Relaxed structures from a DFT study of Br on O's site in TeO2 (P41212)

They can include metastable forms and reference structures, such as a clean host or a free molecule. Learned potentials proposed many of the starting structures, and made any amorphous part.

A periodic cell (BrO31Te16, charge +1), relaxed in r2SCAN with forces of up to 0.32 eV/Å left:
48
Lattice="-9.6885 0 0 0 -9.6885 0 -4.8443 -4.8443 7.7035" pbc="T T T"
Te -4.692 -9.563 0.017
Te -9.468 -4.703 0.014
Te -4.687 -4.687 0.014
O -8.021 -1.224 0.43
O -3.068 -5.969 0.526
O -3.018 -1.11 0.53
O -7.713 -5.798 0.577
O -4.188 -8.385 1.401
O -9.066 -3.548 1.446
O -4.122 -3.527 1.362
Br -9.234 -8.305 1.568
Te -7.445 -2.284 1.886
Te -2.542 -2.276 1.946
Te -2.599 -7.079 1.972
Te -7.03 -6.782 2.045
O -6.162 -10.343 2.425
O -5.899 -5.236 2.411
O -10.891 -5.559 2.471
O -11.019 -10.437 2.582
O -3.758 -11.495 3.325
O -8.538 -11.484 3.355
O -3.713 -6.49 3.383
O -8.232 -6.33 3.429
Te -4.993 -9.87 3.825
Te -9.808 -4.933 3.883
Te -4.82 -4.764 3.917
Te -9.856 -9.921 3.957
O -6.56 -8.474 4.341
O -6.56 -3.63 4.267
O -11.423 -8.577 4.386
O -11.479 -3.711 4.394
O -10.266 -6.167 5.229
O -5.549 -10.946 5.273
O -5.477 -5.915 5.314
O -10.393 -11.062 5.379
Te -7.156 -12.267 5.707
Te -11.983 -12.284 5.827
Te -7.2 -7.509 5.805
Te -11.908 -7.404 5.774
O -13.315 -4.335 6.146
O -8.504 -4.147 6.236
O -8.394 -9.06 6.255
O -13.227 -8.963 6.303
O -6.035 -13.031 7.011
O -5.983 -7.996 7.168
O -10.775 -7.943 7.179
O -10.95 -12.903 7.262
Te -4.91 -5.068 7.293

A periodic cell (BrO31Te16, charge -1), relaxed in r2SCAN with forces of up to 0.21 eV/Å left:
48
Lattice="-9.6885 0 0 0 -9.6885 0 -4.8443 -4.8443 7.7035" pbc="T T T"
Te -4.64 -9.687 0.014
Te -4.472 -4.724 0.101
O -7.531 -5.796 0.29
O -8.041 -1.301 0.436
O -2.834 -6.027 0.561
O -3.263 -1.361 0.605
O -4.067 -8.449 1.322
Te -6.254 -6.653 1.323
O -9.112 -3.602 1.432
Br -8.875 -8.191 1.506
O -4.314 -3.807 1.735
Te -7.54 -2.363 1.915
Te -2.482 -7.134 2.075
Te -2.546 -2.329 2.101
O -6.168 -10.389 2.449
O -11.166 -10.451 2.527
O -10.876 -5.697 2.696
O -6.333 -5.298 2.785
O -3.85 -6.49 3.204
O -8.626 -11.466 3.357
O -3.779 -11.566 3.459
Te -5.034 -9.797 3.813
Te -9.863 -9.821 3.9
O -8.521 -6.732 3.919
Te -4.897 -4.724 3.888
O -6.213 -8.159 4.115
Te -9.656 -5.149 4.057
O -11.363 -3.54 4.337
O -6.533 -3.442 4.317
O -11.434 -8.4 4.418
O -5.709 -10.736 5.332
O -10.422 -10.861 5.381
O -8.365 -9.144 5.373
Te -7.394 -7.529 5.435
O -5.467 -5.766 5.418
O -10.45 -5.951 5.569
Te -11.988 -12.186 5.75
Te -7.171 -12.186 5.79
Te -12.018 -7.43 5.93
O -13.416 -8.9 6.231
O -13.192 -4.273 6.202
O -8.336 -4.296 6.301
O -5.944 -12.872 7.043
O -10.812 -12.8 7.128
O -6.215 -8.293 7.189
O -10.896 -8.121 7.279
Te -4.867 -4.934 7.294
Te -4.841 -9.512 7.65

A periodic cell (BrO31Te16, charge -3), relaxed in r2SCAN with forces of up to 0.17 eV/Å left:
48
Lattice="-9.6885 0 0 0 -9.6885 0 -4.8443 -4.8443 7.7035" pbc="T T T"
Te -4.605 -4.654 0.176
O -7.507 -5.611 0.306
O -2.956 -5.805 0.594
O -3.308 -1.322 0.632
O -7.766 -0.925 0.896
O -9.045 -3.354 1.154
O -4.109 -8.394 1.258
Br -8.925 -8.011 1.436
Te -6.398 -6.617 1.418
O -4.449 -3.653 1.762
Te -2.492 -7.099 1.938
Te -7.352 -2.398 2.013
Te -2.55 -2.327 2.065
O -11.025 -10.55 2.387
O -5.98 -10.561 2.567
O -10.864 -5.668 2.655
O -6.394 -5.239 2.82
O -3.842 -6.526 3.142
O -8.508 -11.67 3.419
O -3.585 -11.493 3.562
Te -9.834 -9.844 3.837
Te -4.98 -9.749 3.914
O -8.498 -6.669 3.988
Te -4.922 -4.763 4.022
O -6.354 -8.28 4.07
Te -9.68 -5.117 4.056
O -11.265 -8.527 4.27
O -11.357 -3.591 4.3
O -6.422 -3.473 4.525
O -10.504 -10.916 5.308
O -5.576 -5.981 5.289
O -5.65 -10.715 5.396
O -8.482 -9.117 5.402
Te -7.431 -7.539 5.461
O -10.498 -5.918 5.551
Te -12.005 -12.246 5.705
Te -12.117 -7.429 5.756
Te -7.221 -12.139 5.897
O -13.387 -9.029 6.062
O -13.253 -4.466 6.077
O -8.439 -4.277 6.256
O -10.876 -12.836 7.125
O -6.151 -8.331 7.066
O -11.101 -7.938 7.243
O -6.225 -12.626 7.325
Te -14.125 -5.757 7.253
Te -14.444 -9.528 7.606
Te -9.55 -14.505 7.696

A periodic cell (BrO31Te16, charge -2, atomic moments summing to 0.7 μB), relaxed in r2SCAN with forces of up to 0.13 eV/Å left:
48
Lattice="-9.6885 0 0 0 -9.6885 0 -4.8443 -4.8443 7.7035" pbc="T T T"
Te -4.662 -9.687 0.012
Te -4.423 -4.496 0.027
O -7.432 -5.812 0.217
O -2.804 -5.95 0.54
O -8.087 -1.3 0.455
O -3.291 -1.374 0.621
O -4.04 -8.478 1.315
Te -6.202 -6.684 1.341
O -9.023 -3.682 1.414
Br -8.922 -8.18 1.474
O -4.406 -3.752 1.819
Te -7.529 -2.373 1.893
Te -2.477 -7.072 2.033
Te -2.602 -2.378 2.1
O -11.168 -10.501 2.485
O -6.178 -10.381 2.473
O -10.831 -5.684 2.673
O -6.397 -5.334 2.821
O -3.813 -6.449 3.227
O -8.656 -11.499 3.321
O -3.757 -11.545 3.502
Te -9.866 -9.858 3.83
Te -5.029 -9.783 3.819
Te -4.952 -4.722 3.877
O -8.56 -6.788 4.02
Te -9.639 -5.167 4.069
O -6.185 -8.157 4.164
O -11.368 -3.553 4.32
O -6.585 -3.41 4.291
O -11.402 -8.341 4.383
O -10.463 -10.874 5.312
O -5.697 -10.747 5.335
O -8.294 -9.306 5.296
O -5.554 -5.754 5.425
Te -7.405 -7.637 5.506
O -10.53 -5.898 5.557
Te -11.977 -12.192 5.747
Te -7.198 -12.162 5.781
Te -12.043 -7.387 5.871
O -13.317 -8.985 6.179
O -13.231 -4.316 6.208
O -8.356 -4.324 6.289
O -5.98 -12.877 7.017
O -10.794 -12.842 7.094
O -6.053 -8.299 7.142
O -10.905 -7.958 7.26
Te -4.917 -4.954 7.289
Te -14.421 -9.58 7.614

A periodic cell (BrO31Te16, atomic moments summing to 0.7 μB), relaxed in r2SCAN with forces of up to 0.18 eV/Å left:
48
Lattice="-9.6885 0 0 0 -9.6885 0 -4.8443 -4.8443 7.7035" pbc="T T T"
Te -4.691 -9.563 0.016
Te -9.466 -4.723 0.002
Te -4.685 -4.69 0.012
O -3.026 -5.977 0.494
O -7.695 -5.778 0.55
O -7.918 -1.215 0.495
O -3.008 -1.111 0.521
O -4.069 -3.519 1.329
O -4.168 -8.394 1.394
O -9.068 -3.531 1.404
Br -9.138 -8.22 1.663
Te -2.568 -7.082 1.949
Te -7.431 -2.313 1.958
Te -2.535 -2.25 1.955
Te -7.039 -6.721 2.072
O -5.924 -5.094 2.328
O -6.166 -10.374 2.469
O -10.881 -5.556 2.494
O -11.062 -10.374 2.595
O -8.609 -11.49 3.343
O -3.766 -11.477 3.32
O -3.73 -6.476 3.3
O -8.164 -6.166 3.51
Te -5.004 -9.855 3.851
Te -9.811 -4.894 3.906
Te -4.868 -4.766 3.896
Te -9.888 -9.925 3.987
O -6.632 -8.541 4.329
O -6.575 -3.556 4.258
O -11.426 -8.51 4.381
O -11.509 -3.698 4.403
O -5.625 -5.999 5.074
O -5.504 -10.924 5.321
O -10.272 -6.122 5.265
O -10.492 -11.035 5.401
Te -7.122 -12.274 5.779
Te -7.198 -7.5 5.773
Te -11.924 -7.382 5.794
Te -12.059 -12.35 5.87
O -8.448 -9.04 6.23
O -13.307 -4.432 6.153
O -8.525 -4.134 6.233
O -13.249 -8.948 6.28
O -6.019 -13.092 7.03
O -6.035 -8.094 7.144
O -10.807 -7.959 7.2
O -10.967 -12.924 7.286
Te -4.818 -5.25 7.377

A periodic cell (BrO31Te16, charge +1), relaxed in HSE06 with forces of up to 0.10 eV/Å left:
48
Lattice="-9.6885 0 0 0 -9.6885 0 -4.8443 -4.8443 7.7035" pbc="T T T"
Te -4.673 -9.542 0.017
Te -9.456 -4.692 0.014
Te -4.676 -4.678 0.02
O -8.037 -1.223 0.437
O -3.076 -5.97 0.53
O -3.031 -1.108 0.537
O -7.735 -5.809 0.578
O -4.175 -8.377 1.4
O -9.056 -3.551 1.441
O -4.114 -3.529 1.358
Br -9.257 -8.3 1.564
Te -7.464 -2.269 1.887
Te -2.559 -2.26 1.947
Te -2.607 -7.062 1.972
Te -7.06 -6.775 2.04
O -6.16 -10.357 2.428
O -5.9 -5.261 2.417
O -10.885 -5.57 2.478
O -11.017 -10.448 2.586
O -8.544 -11.472 3.349
O -3.756 -11.478 3.323
O -3.708 -6.475 3.377
O -8.242 -6.324 3.416
Te -5.011 -9.885 3.824
Te -9.818 -4.945 3.886
Te -4.822 -4.773 3.917
Te -9.867 -9.937 3.956
O -6.552 -8.471 4.344
O -6.553 -3.633 4.26
O -11.411 -8.573 4.388
O -11.461 -3.711 4.399
O -10.278 -6.163 5.229
O -5.563 -10.945 5.269
O -5.475 -5.897 5.307
O -10.405 -11.055 5.38
Te -7.14 -12.287 5.702
Te -11.959 -12.298 5.827
Te -7.187 -7.532 5.808
Te -11.895 -7.421 5.776
O -13.307 -4.321 6.16
O -8.5 -4.133 6.242
O -13.227 -8.952 6.308
O -8.392 -9.05 6.265
O -6.03 -13.042 7.003
O -10.771 -7.96 7.174
O -5.981 -8.016 7.162
O -10.941 -12.909 7.26
Te -4.896 -5.054 7.287

A periodic cell (BrO31Te16, net moment 1 μB), relaxed in HSE06 with forces of up to 0.12 eV/Å left:
48
Lattice="-9.6885 0 0 0 -9.6885 0 -4.8443 -4.8443 7.7035" pbc="T T T"
Te -4.671 -9.546 0.018
Te -9.454 -4.703 0.005
Te -4.669 -4.676 0.01
O -3.039 -5.969 0.494
O -7.931 -1.203 0.505
O -3.018 -1.102 0.53
O -7.728 -5.784 0.563
O -4.066 -3.513 1.321
O -4.155 -8.379 1.385
O -9.065 -3.511 1.396
Br -9.193 -8.181 1.704
Te -2.568 -7.059 1.941
Te -7.444 -2.301 1.963
Te -2.553 -2.238 1.954
Te -7.077 -6.714 2.075
O -5.915 -5.126 2.316
O -6.16 -10.404 2.473
O -10.868 -5.554 2.491
O -11.049 -10.391 2.595
O -8.604 -11.486 3.344
O -3.765 -11.467 3.318
O -3.703 -6.468 3.295
O -8.169 -6.136 3.495
Te -5.017 -9.871 3.855
Te -9.829 -4.901 3.912
Te -4.877 -4.797 3.887
Te -9.9 -9.946 3.993
O -6.629 -8.551 4.328
O -6.554 -3.57 4.266
O -11.42 -8.519 4.389
O -11.519 -3.711 4.411
O -5.617 -6.035 5.039
O -5.505 -10.929 5.317
O -10.286 -6.13 5.252
O -10.514 -11.046 5.392
Te -7.105 -12.293 5.777
Te -7.171 -7.51 5.769
Te -11.912 -7.401 5.793
Te -12.052 -12.37 5.872
O -8.441 -9.024 6.234
O -13.305 -4.413 6.166
O -8.526 -4.119 6.235
O -13.244 -8.937 6.289
O -6.023 -13.093 7.033
O -6.019 -8.09 7.131
O -10.802 -7.967 7.191
O -10.964 -12.941 7.274
Te -4.794 -5.224 7.399

A periodic cell (BrO31Te16, charge -1), relaxed in HSE06:
48
Lattice="-9.6885 0 0 0 -9.6885 0 -4.8443 -4.8443 7.7035" pbc="T T T"
Te -4.621 -9.662 0.022
Te -4.478 -4.751 0.11
O -7.554 -5.781 0.323
O -8.045 -1.287 0.443
O -2.861 -6.033 0.59
O -3.281 -1.351 0.612
O -4.073 -8.446 1.342
Te -6.271 -6.635 1.32
O -9.121 -3.578 1.417
Br -8.886 -8.197 1.499
O -4.302 -3.815 1.713
Te -7.563 -2.346 1.909
Te -2.494 -7.122 2.098
Te -2.562 -2.32 2.095
O -11.166 -10.465 2.527
O -6.169 -10.401 2.458
O -10.864 -5.72 2.702
O -6.326 -5.307 2.793
O -3.838 -6.473 3.23
O -8.632 -11.444 3.346
O -3.779 -11.569 3.447
Te -5.044 -9.813 3.811
Te -9.867 -9.825 3.881
O -8.51 -6.738 3.919
Te -4.909 -4.731 3.892
O -6.186 -8.166 4.136
Te -9.657 -5.188 4.065
O -11.353 -3.541 4.325
O -6.53 -3.44 4.313
O -11.434 -8.403 4.426
O -10.429 -10.861 5.347
O -5.714 -10.743 5.322
O -8.357 -9.156 5.353
Te -7.394 -7.559 5.425
O -5.459 -5.737 5.431
O -10.446 -5.963 5.57
Te -11.961 -12.197 5.732
Te -7.155 -12.192 5.78
Te -12.004 -7.455 5.938
O -13.419 -8.891 6.242
O -13.184 -4.252 6.195
O -8.336 -4.272 6.314
O -5.938 -12.872 7.026
O -10.805 -12.774 7.12
O -6.228 -8.317 7.178
O -10.896 -8.147 7.278
Te -4.846 -4.903 7.287
Te -4.838 -9.495 7.652

A periodic cell (BrO31Te16, charge -3), relaxed in HSE06 with forces of up to 0.17 eV/Å left:
48
Lattice="-9.6885 0 0 0 -9.6885 0 -4.8443 -4.8443 7.7035" pbc="T T T"
Te -4.599 -4.676 0.192
O -7.484 -5.595 0.301
O -2.966 -5.814 0.596
O -3.327 -1.323 0.64
O -7.771 -0.9 0.91
O -9.04 -3.336 1.142
O -4.104 -8.389 1.256
Br -8.901 -7.969 1.426
Te -6.414 -6.614 1.412
O -4.441 -3.667 1.755
Te -2.502 -7.09 1.944
Te -7.37 -2.374 2.009
Te -2.564 -2.313 2.069
O -11.042 -10.552 2.405
O -5.985 -10.567 2.578
O -10.865 -5.688 2.664
O -6.406 -5.258 2.824
O -3.841 -6.528 3.133
O -8.504 -11.666 3.416
O -3.603 -11.501 3.55
Te -9.854 -9.85 3.842
Te -4.99 -9.771 3.917
O -8.51 -6.678 4.012
Te -4.946 -4.78 4.01
O -6.334 -8.288 4.096
Te -9.689 -5.139 4.056
O -11.259 -8.528 4.29
O -11.354 -3.592 4.287
O -6.404 -3.474 4.523
O -10.513 -10.924 5.281
O -5.566 -5.972 5.295
O -5.65 -10.724 5.395
O -8.48 -9.132 5.392
Te -7.436 -7.57 5.459
O -10.514 -5.904 5.545
Te -11.994 -12.271 5.697
Te -12.116 -7.434 5.762
Te -7.205 -12.157 5.893
O -13.39 -9.007 6.07
O -13.236 -4.44 6.08
O -8.433 -4.269 6.26
O -10.86 -12.825 7.108
O -6.155 -8.346 7.069
O -11.106 -7.925 7.233
Te -14.09 -5.737 7.237
O -6.229 -12.633 7.323
Te -14.435 -9.499 7.604
Te -9.531 -14.488 7.698

A periodic cell (BrO31Te16, net moment 1 μB), relaxed in HSE06 with forces of up to 0.22 eV/Å left:
48
Lattice="-9.6885 0 0 0 -9.6885 0 -4.8443 -4.8443 7.7035" pbc="T T T"
Te -4.73 -9.515 0.009
Te -9.437 -4.724 0.015
Te -4.669 -4.66 0.003
O -3.064 -5.959 0.533
O -8.022 -1.271 0.496
O -7.771 -5.854 0.572
O -3.096 -1.036 0.608
O -4.088 -3.517 1.33
O -4.263 -8.3 1.368
O -9.043 -3.596 1.46
Br -9.335 -8.349 1.616
Te -7.446 -2.313 1.933
Te -2.544 -2.231 1.947
Te -2.613 -7.078 1.962
Te -7.047 -6.806 2.031
O -5.899 -5.328 2.395
O -6.155 -10.381 2.455
O -10.855 -5.605 2.459
O -11.07 -10.446 2.715
O -3.775 -11.526 3.329
O -8.541 -11.505 3.379
O -3.655 -6.479 3.401
O -8.229 -6.384 3.425
Te -4.99 -9.906 3.835
Te -9.79 -4.931 3.85
Te -4.781 -4.754 3.936
Te -9.836 -9.942 4.02
O -11.275 -3.511 4.191
O -6.508 -8.469 4.341
O -6.549 -3.634 4.293
O -11.358 -8.516 4.431
O -10.339 -6.051 5.248
O -5.544 -10.933 5.29
O -5.472 -5.902 5.288
O -10.325 -11.001 5.468
Te -12.027 -12.345 5.701
Te -7.15 -12.297 5.727
O -13.249 -4.219 5.695
Te -7.133 -7.504 5.797
Te -11.907 -7.385 5.803
O -13.203 -8.953 6.324
O -8.374 -9.009 6.26
O -8.511 -4.108 6.26
O -6.031 -13.024 7.027
O -11.052 -13.007 7.162
O -5.956 -8.027 7.151
O -10.76 -7.923 7.186
Te -4.931 -5.077 7.35

A periodic cell (BrO31Te16, charge -2, net moment 1 μB), relaxed in HSE06 with forces of up to 0.17 eV/Å left:
48
Lattice="-9.6885 0 0 0 -9.6885 0 -4.8443 -4.8443 7.7035" pbc="T T T"
Te -4.641 -9.657 0.014
Te -4.426 -4.486 0.038
O -7.45 -5.808 0.243
O -8.097 -1.292 0.456
O -2.83 -5.941 0.559
O -3.304 -1.365 0.631
O -4.045 -8.465 1.325
Te -6.211 -6.667 1.341
O -9.024 -3.667 1.397
Br -8.955 -8.178 1.475
O -4.401 -3.749 1.809
Te -7.55 -2.357 1.883
Te -2.493 -7.049 2.039
Te -2.621 -2.368 2.098
O -11.164 -10.514 2.495
O -6.176 -10.391 2.477
O -10.822 -5.703 2.677
O -6.397 -5.346 2.83
O -3.812 -6.434 3.235
O -8.661 -11.482 3.305
O -3.758 -11.548 3.496
Te -9.875 -9.87 3.827
Te -5.039 -9.805 3.82
Te -4.968 -4.736 3.885
O -8.553 -6.799 4.029
Te -9.633 -5.209 4.071
O -6.167 -8.174 4.186
O -11.36 -3.556 4.304
O -6.577 -3.409 4.286
O -11.396 -8.344 4.393
O -10.47 -10.875 5.296
O -5.701 -10.757 5.327
O -8.282 -9.321 5.285
O -5.539 -5.736 5.434
Te -7.397 -7.672 5.508
O -10.532 -5.903 5.555
Te -11.948 -12.213 5.727
Te -7.183 -12.172 5.768
Te -12.026 -7.401 5.875
O -13.31 -8.978 6.191
O -13.228 -4.294 6.203
O -8.354 -4.298 6.295
O -5.978 -12.879 7.005
O -10.79 -12.835 7.086
O -6.064 -8.322 7.129
O -10.899 -7.965 7.259
Te -4.904 -4.928 7.28
Te -14.412 -9.564 7.611

A periodic cell (BrO31Te16, charge +1), relaxed in DD-RSH-CAM with forces of up to 0.20 eV/Å left:
48
Lattice="-9.6885 0 0 0 -9.6885 0 -4.8443 -4.8443 7.7035" pbc="T T T"
Te -4.652 -9.52 0.019
Te -9.432 -4.668 0.01
Te -4.651 -4.649 0.012
O -8.048 -1.204 0.467
O -3.091 -5.932 0.56
O -7.748 -5.784 0.6
O -3.045 -1.078 0.574
O -4.114 -3.503 1.332
O -4.168 -8.345 1.369
O -9.044 -3.533 1.414
Br -9.271 -8.308 1.565
Te -7.488 -2.252 1.89
Te -2.635 -7.033 1.97
Te -7.077 -6.735 2.039
Te -2.59 -2.238 1.951
O -5.915 -5.26 2.435
O -6.191 -10.37 2.458
O -10.902 -5.586 2.5
O -11.041 -10.467 2.621
O -8.572 -11.466 3.322
O -3.785 -11.463 3.296
O -3.732 -6.451 3.348
O -8.262 -6.312 3.388
Te -5.038 -9.907 3.823
Te -9.841 -4.967 3.884
Te -4.846 -4.79 3.918
Te -9.886 -9.966 3.961
O -6.553 -3.653 4.274
O -11.391 -8.598 4.414
O -6.536 -8.486 4.368
O -11.451 -3.746 4.42
O -5.585 -10.971 5.239
O -10.286 -6.184 5.2
O -10.425 -11.087 5.35
O -5.465 -5.892 5.291
Te -7.119 -12.318 5.702
Te -11.943 -12.333 5.82
Te -7.151 -7.547 5.815
Te -11.867 -7.442 5.772
O -13.291 -4.327 6.189
O -8.361 -9.029 6.293
O -13.194 -8.936 6.335
O -8.474 -4.13 6.27
O -6 -13.064 6.971
O -10.741 -7.967 7.141
O -5.947 -8.027 7.136
O -10.917 -12.923 7.228
Te -4.868 -5.044 7.298

A periodic cell (BrO31Te16, net moment 1 μB), relaxed in DD-RSH-CAM with forces of up to 0.14 eV/Å left:
48
Lattice="-9.6885 0 0 0 -9.6885 0 -4.8443 -4.8443 7.7035" pbc="T T T"
Te -4.652 -9.52 0.023
Te -4.644 -4.647 0.01
O -3.047 -5.916 0.527
O -7.935 -1.198 0.527
O -7.745 -5.747 0.598
O -3.033 -1.067 0.573
O -4.145 -8.336 1.347
O -4.074 -3.482 1.305
O -9.062 -3.489 1.364
Br -9.19 -8.168 1.726
Te -2.59 -7.023 1.936
Te -7.467 -2.295 1.961
Te -2.583 -2.213 1.96
Te -7.094 -6.673 2.079
O -5.908 -5.137 2.332
O -6.201 -10.428 2.503
O -10.885 -5.555 2.503
O -11.066 -10.417 2.625
O -8.625 -11.486 3.315
O -3.794 -11.449 3.294
O -3.711 -6.431 3.271
O -8.178 -6.076 3.468
Te -5.058 -9.899 3.853
Te -9.862 -4.907 3.906
Te -4.902 -4.819 3.892
Te -9.92 -9.984 3.998
O -6.556 -3.606 4.285
O -11.396 -8.55 4.411
O -6.625 -8.579 4.351
O -11.529 -3.75 4.432
O -5.623 -6.074 5.001
O -10.295 -6.148 5.211
O -5.53 -10.961 5.287
O -10.537 -11.092 5.356
Te -7.086 -12.335 5.778
Te -7.145 -7.529 5.765
Te -11.881 -7.425 5.782
Te -12.047 -12.405 5.872
O -13.282 -4.403 6.211
O -8.407 -9.004 6.271
O -13.209 -8.927 6.315
O -8.5 -4.128 6.259
O -5.995 -13.118 7.006
O -5.979 -8.093 7.089
O -10.938 -12.953 7.239
O -10.767 -7.97 7.153
Te -4.762 -5.208 7.421
Te -14.276 -9.522 7.701

A periodic cell (BrO31Te16, charge -1), relaxed in DD-RSH-CAM with forces of up to 0.22 eV/Å left:
48
Lattice="-9.6885 0 0 0 -9.6885 0 -4.8443 -4.8443 7.7035" pbc="T T T"
Te -4.602 -9.611 0.028
Te -4.473 -4.762 0.112
O -7.561 -5.741 0.381
O -8.045 -1.26 0.461
O -2.871 -6.015 0.64
O -3.298 -1.296 0.651
O -4.078 -8.408 1.332
Te -6.281 -6.601 1.335
O -9.139 -3.529 1.363
Br -8.914 -8.18 1.491
O -4.297 -3.802 1.678
Te -7.598 -2.324 1.9
Te -2.515 -7.103 2.118
Te -2.602 -2.293 2.094
O -6.201 -10.416 2.482
O -11.2 -10.479 2.584
O -10.867 -5.763 2.74
O -6.301 -5.313 2.799
O -3.841 -6.439 3.231
O -8.665 -11.429 3.311
O -3.815 -11.571 3.421
Te -5.071 -9.837 3.806
Te -9.896 -9.85 3.879
O -8.494 -6.751 3.924
Te -4.918 -4.73 3.896
Te -9.649 -5.244 4.069
O -6.181 -8.197 4.153
O -11.348 -3.568 4.337
O -6.535 -3.46 4.313
O -11.417 -8.43 4.458
O -10.438 -10.888 5.316
O -5.726 -10.767 5.293
O -8.363 -9.152 5.33
Te -7.391 -7.592 5.415
O -5.42 -5.703 5.424
O -10.425 -6.004 5.563
Te -11.931 -12.228 5.72
Te -7.129 -12.214 5.766
Te -11.968 -7.485 5.948
O -13.161 -4.249 6.209
O -13.391 -8.886 6.26
O -8.326 -4.243 6.341
O -5.908 -12.892 6.976
O -10.801 -12.747 7.12
O -6.219 -8.344 7.107
O -10.874 -8.18 7.266
Te -4.82 -4.895 7.273
Te -4.824 -9.465 7.634

A periodic cell (BrO31Te16, charge -3), relaxed in DD-RSH-CAM with forces of up to 0.18 eV/Å left:
48
Lattice="-9.6885 0 0 0 -9.6885 0 -4.8443 -4.8443 7.7035" pbc="T T T"
Te -4.576 -4.67 0.202
O -7.47 -5.542 0.328
O -2.962 -5.79 0.629
O -3.347 -1.265 0.692
O -7.786 -0.897 0.912
O -9.033 -3.305 1.093
O -4.105 -8.345 1.23
Br -8.862 -7.934 1.413
Te -6.427 -6.583 1.409
O -4.44 -3.652 1.741
Te -2.528 -7.068 1.952
Te -7.399 -2.357 1.996
Te -2.605 -2.282 2.084
O -11.086 -10.558 2.474
O -6.036 -10.576 2.603
O -10.879 -5.74 2.704
O -6.397 -5.272 2.828
O -3.865 -6.494 3.099
O -8.525 -11.683 3.387
O -3.649 -11.512 3.538
Te -9.868 -9.876 3.855
Te -5.025 -9.805 3.916
O -8.509 -6.695 4.043
Te -4.974 -4.785 3.997
O -6.313 -8.3 4.118
Te -9.699 -5.193 4.061
O -11.224 -8.559 4.34
O -11.348 -3.614 4.291
O -6.405 -3.503 4.54
O -10.502 -10.963 5.252
O -5.522 -5.957 5.292
O -5.668 -10.745 5.376
O -8.461 -9.149 5.368
Te -7.436 -7.61 5.447
O -10.519 -5.915 5.543
Te -11.973 -12.322 5.697
Te -12.095 -7.462 5.744
Te -7.195 -12.179 5.88
O -13.377 -8.998 6.074
O -13.191 -4.412 6.098
O -8.425 -4.254 6.277
O -6.146 -8.381 7.019
O -10.843 -12.816 7.098
O -11.103 -7.926 7.208
Te -14.042 -5.716 7.207
O -6.242 -12.606 7.319
Te -14.414 -9.468 7.585
Te -9.513 -14.443 7.697

A periodic cell (BrO31Te16, net moment 1 μB), relaxed in DD-RSH-CAM with forces of up to 0.15 eV/Å left:
48
Lattice="-9.6885 0 0 0 -9.6885 0 -4.8443 -4.8443 7.7035" pbc="T T T"
Te -4.713 -9.49 0.013
Te -9.409 -4.7 0.012
O -8.025 -1.261 0.529
O -3.079 -5.915 0.565
O -7.781 -5.831 0.599
O -3.105 -0.996 0.65
O -4.259 -8.263 1.335
O -4.086 -3.483 1.305
O -9.032 -3.582 1.436
Br -9.325 -8.362 1.6
Te -7.467 -2.302 1.942
Te -2.644 -7.042 1.96
Te -7.072 -6.776 2.033
Te -2.571 -2.202 1.952
O -5.921 -5.333 2.426
O -6.183 -10.399 2.49
O -10.872 -5.621 2.479
O -11.088 -10.467 2.75
O -3.797 -11.512 3.307
O -8.567 -11.503 3.357
O -3.677 -6.456 3.378
O -8.259 -6.386 3.395
Te -5.012 -9.932 3.835
Te -9.817 -4.948 3.846
Te -4.808 -4.77 3.927
Te -9.849 -9.968 4.024
O -11.274 -3.547 4.213
O -6.552 -3.654 4.31
O -11.337 -8.536 4.449
O -6.495 -8.488 4.367
O -10.348 -6.066 5.221
O -5.564 -10.962 5.263
O -5.47 -5.902 5.256
O -10.333 -11.024 5.443
Te -12.022 -12.381 5.697
Te -7.136 -12.323 5.73
O -13.254 -4.21 5.706
Te -7.103 -7.523 5.803
Te -11.873 -7.408 5.796
O -8.345 -8.993 6.286
O -8.491 -4.105 6.287
O -13.165 -8.936 6.354
O -6.011 -13.051 6.995
O -11.025 -13.023 7.127
O -5.917 -8.038 7.12
O -10.726 -7.927 7.153
Te -4.898 -5.065 7.361
Te -9.487 -9.472 7.701

A periodic cell (BrO31Te16, charge -2, net moment 1 μB), relaxed in DD-RSH-CAM with forces of up to 0.18 eV/Å left:
48
Lattice="-9.6885 0 0 0 -9.6885 0 -4.8443 -4.8443 7.7035" pbc="T T T"
Te -4.633 -9.605 0.019
Te -4.454 -4.481 0.037
O -7.478 -5.719 0.352
O -8.071 -1.255 0.467
O -2.849 -5.89 0.629
O -3.325 -1.301 0.67
O -4.066 -8.419 1.313
O -9.077 -3.585 1.328
Te -6.243 -6.634 1.366
Br -8.991 -8.157 1.454
O -4.407 -3.701 1.756
Te -7.583 -2.337 1.864
Te -2.522 -7.012 2.061
Te -2.664 -2.346 2.088
O -6.201 -10.413 2.497
O -11.203 -10.538 2.555
O -10.814 -5.756 2.714
O -6.365 -5.37 2.868
O -8.687 -11.462 3.265
O -3.804 -6.376 3.26
O -3.793 -11.562 3.471
Te -9.886 -9.9 3.81
Te -5.057 -9.835 3.808
Te -4.965 -4.719 3.889
O -8.547 -6.848 4.038
Te -9.61 -5.298 4.076
O -6.14 -8.213 4.214
O -11.363 -3.563 4.307
O -6.598 -3.437 4.285
O -11.38 -8.367 4.431
O -8.248 -9.388 5.234
O -10.456 -10.904 5.263
O -5.697 -10.798 5.289
O -5.479 -5.678 5.443
Te -7.385 -7.777 5.53
O -10.52 -5.942 5.546
Te -11.917 -12.229 5.706
Te -7.16 -12.186 5.747
Te -12.003 -7.421 5.88
O -13.287 -8.964 6.221
O -13.193 -4.266 6.208
O -8.349 -4.266 6.325
O -5.945 -12.899 6.941
O -6.075 -8.415 7.042
O -10.789 -12.801 7.084
Te -4.873 -4.901 7.244
O -10.892 -7.98 7.253
Te -14.379 -9.565 7.607
